Computed values

crystal; space group; system; method; remark; result; observed
IrPt; -; (001) film, about 8 Å thick; r2SCAN meta-GGA; -; density of states within about 0.2 eV of the Fermi level 1.207 states/eV per atom; -
Mg3CdO4; Pmn21; -; r2SCAN+D3(BJ); -; "calculated widest gap near the Fermi level 2.771 eV; calculated gap between filled and empty levels 2.771 eV"; -
CaScHf2N4; Imma; neutral N vacancy (next to 2 Ca, 3 Hf and 1 Sc), 32-atom cell, from the pure elements; PET-OMat-S (machine-learned potential); -; formation energy 4.05 eV; -
Ir3RhCo4(11-20) surface; R3m, #160; 6.6 Å film; r2SCAN meta-GGA; -; "mean distance to the nearest neighbour 2.443 Å; distance between the film's outermost nuclei 5.284 Å; shortest distance between two atoms 2.277 Å"; -
Y4In2O; P2_1/m, #11; C on the O site, 1 in 4; r2SCAN meta-GGA; -; substitution energy 6.32 eV; -
ZrSb; Cmcm, #63; neutral Sb vacancy (9-fold site), 36-atom cell, Sb-rich; GGA-PBEsol; -; formation energy 3.24 eV; -
Sb2Te3; Fdd2; -; PET-MAD-S 1.6 (machine-learned potential); -; volume 34.2 Å³ per atom; Sb2Te3 (R-3m): volume = 31.24 Å³/atom (diffraction)
Cu3In2(0001) surface; P-3m1, #164; 10.8 Å film; GGA-PBEsol; -; surface energy 1.04 J/m²; -
MgLa2HfO6(11-20) surface; R-3, #148; 11.4 Å film; r2SCAN meta-GGA; -; electron affinity 1.74 eV; -
Ru3PtGa4; R-3m, #166; neutral Ru vacancy (14-fold site), 32-atom cell; GGA-PBEsol; -; density of states within about 0.4 eV of the Fermi level 0.424 states/eV per atom; -
AlGaSe2; Cm, #8; -; rVV10; doubtful: it relaxed to a cell whose proportions differ from the given one's by over 8%; bulk modulus 31 GPa; -
LaRuIn4; -; (001) film, about 15 Å thick (on the ordered crystal's own axes), with Ga for the outermost In; HSE06 hybrid DFT; -; calculated band gap 0.00 eV; -